Calculated properties

Formula  Symmetry  Case  lab value  Theory  V/N [Å^3/atom]
S2Sc2Se  Immm  -  -  DFT-PBEsol  22.0
BeSeTeZn  Pmm2  +1.5% uniaxial deformation along [001]  -  DFT-PBEsol  22.3
TaNi2Al  Fm-3m  +0.5% biaxial strain in the (001) plane  -  PET-MAD-S 1.6 (machine-learned potential)  13.0
Al5C3N  P6_3mc  (0001) plane strained biaxially by +1%  unstrained Al5C3N (P63mc): volume 11.22 Å³/atom (diffraction)  PET-MAD-S 1.6+D3(BJ) (machine-learned potential)  11.4
BaY2O4 (barium yttrium oxide)  Cmcm  -  -  HSE12s  15.6
Li3NbO4 (trilithium niobate)  I4/mmm  (110) plane strained biaxially by +0.75%  unstrained Li3NbO4 (C2/m): volume 9.39 Å³/atom (20 K, diffraction)  vdW-DF2  9.8
eta-trimanganese dinitride  I4/mmm  -2.4% uniaxial deformation along [001]  -  r2SCAN+rVV10  10.3
HfZrTiTe6  R3  -  -  rVV10  30.3
Ti2MoAu  Fm-3m  -  -  r2SCAN+SOC  15.9
HgPb2S5Sn2  R-3m  -  -  DFT-PBEsol  23.7
IrMg6Rh2  P-3m1  -  -  LAK  16.8
Al3As2Bi  P3m1  -  -  DFT-r2SCAN  25.7